Computed values

Formula  Symmetry  System  expt.  Method  Remark  Result
monoclinic Al2O4Sr  -  at the r²SCAN equilibrium geometry  optical gap 6.5 eV (onset of fundamental absorption in VUV spectra)  HISS  -  calculated E_g (direct) 6.98 eV
scheelite-type BaMoO4  I41/a, No. 88  -  bulk modulus 56 GPa (scheelite, high-pressure synchrotron powder X-ray diffraction)  PBE+D3  -  K_0 60 GPa
skutterudite CeP12Ru4  -  -  -  r2SCAN+D3  -  enthalpy of formation -0.81 eV per atom
Mn2O3  Pbca  -  Mn2O3 (ζ, perovskite, P-1): band gap 0.45 eV (direct)  revPBE+D3  D3 may have made this false  calculated E_g (direct) 0.16 eV
AlO3Y  Pnma, No. 62  -  -  revPBE+D3  -  elastic modulus C33 361 GPa; elastic modulus C44 137 GPa; elastic modulus C66 160 GPa
O4Os  C2/c, No. 15  -  formation enthalpy -93.4 kcal/mol, or -0.81 eV/atom (298 K, yellow form)  PET-OMATPES (a learned potential that was trained on r2SCAN), at its own relaxed structure and not DFT's  -  enthalpy of formation -0.89 eV per atom
IrSb3  Im-3  -  a = 9.247 Å (skutterudite, polycrystal, Rietveld X-ray diffraction)  LAK  -  a 9.475 Å
InPd2Zr  Fm-3m, No. 225  -  -  PET-MAD (a learned potential that was trained on r2SCAN), at its own relaxed structure and not DFT's  -  mean atomic volume 17.8 Å³ per atom
hcp Hf  P63/mmc  -  C33 196.9 GPa (single crystal, 300 K), C44 55.7 GPa, C66 52 GPa (single crystal, 298 K)  MS2  -  elastic modulus C33 211 GPa; elastic modulus C44 57.2 GPa; elastic modulus C66 61.5 GPa
C15 Ni2Sc  -  -  volume 13.72 Å³/atom (diffraction)  r²SCAN  -  mean atomic volume 13.4 Å³ per atom
hübnerite (MnO4W)  -  -  -  PBE  -  elastic modulus C33 250 GPa; elastic modulus C44 56.7 GPa; elastic modulus C66 26.9 GPa
Ba2ZrS4  I4/mmm  -  -  rev-vdW-DF2  -  enthalpy of formation -2.05 eV per atom
CoLi3MnNiO6  C2, No. 5  -  -  PBE+D3  without LO-TO splitting  highest Γ-point phonon frequency 579 1/cm
D022 Ni3V  -  -  volume 11.31 Å³/atom (diffraction)  r2SCAN+rVV10  -  mean atomic volume 10.8 Å³ per atom
rock-salt LaSe  Fm-3m  -  volume 27.65 Å³/atom (diffraction)  PBE  -  mean atomic volume 28.5 Å³ per atom
SrIn2O4  Pnma  on the r2SCAN structure  band gap 3.6 eV (tunnel structure)  LC-ωPBE  -  calculated E_g (direct) 8.86 eV
CaGa2O4  Pna21, No. 33  -  CaGa2O4 (phase not stated): static permittivity 10.6 (ceramic, at microwave frequency, sintered at 1275 C)  B3LYP  -  static k value 10.8
AlC3Ta4 MAX phase  -  -  volume 12.64 Å³/atom (293 K, diffraction)  HSEsol  -  mean atomic volume 12.4 Å³ per atom
columbite CaNb2O6  -  -  refractive index 2.08 (fersmite, at 589 nm, middle principal value, natural mineral, about 6 wt% rare-earth oxides and 2 wt% TiO2)  revPBE  of the electrons alone, at long wavelengths  index of refraction (n) 2.13; double refraction 0.158
BaMnF4  Cmc21  -  -  PBE0  -  enthalpy of formation -3.50 eV per atom
grossite (Al4CaO7)  -  -  volume 12.43 Å³/atom (diffraction)  PET-MAD (a learned potential that was trained on r2SCAN), at its own relaxed structure and not DFT's  -  mean atomic volume 12.4 Å³ per atom
Ca2CuO3  Immm, No. 71  -  -  PBE0  -  elastic modulus C33 267 GPa; elastic modulus C44 119 GPa; elastic modulus C66 39.1 GPa
MnAl2O4 spinel  Fd-3m  -  -  r2SCAN+D3  D3 may have made this false  calculated E_g (direct) 3.24 eV
macedonite (O3PbTi)  -  -  formation enthalpy -1198.7 kJ/mol (macedonite, 298.15 K)  optB86b-vdW  -  enthalpy of formation -2.50 eV per atom
CdCl2-type I2Ni  R-3m, No. 166  -  a = 3.892 Å (CdCl2 type)  MS2  -  a 3.926 Å; c-axis length 20.890 Å
calcite-type BGaO3  R-3c, No. 167  -  volume 8.53 Å³/atom (100 K, diffraction)  r2SCANh  -  mean atomic volume 8.5 Å³ per atom
alpha-Ca  -  -  longitudinal speed of sound 4.39 km/s, transverse speed of sound 2.49 km/s, Debye temperature 230 K (fcc, low-temperature value)  r²SCAN  -  v_L 4.39 km/s; transverse sound velocity 2.41 km/s; Debye temperature 219 K
alpha-P4S3  -  -  -  HSE06  -  calculated E_gap 3.78 eV
MnP-type NiSi  Pnma  -  volume 12.15 Å³/atom (diffraction)  RPBE  -  mean atomic volume 12.5 Å³ per atom
CeB4  P4/mbm  -  -  optB86b-vdW  -  enthalpy of formation -0.64 eV per atom
B2Ni3O6  Pnnm, No. 58  -  a = 4.459, b = 5.396, c = 8.297 Å (diffraction, on the paper's own axes)  r2SCAN+rVV10  -  a 4.440 Å; b lattice parameter 5.375 Å; c-axis length 8.247 Å
diaspore (AlO(OH))  Pnma  -  volume 7.38 Å³/atom (diffraction)  vdW-DF-cx  -  mean atomic volume 7.4 Å³ per atom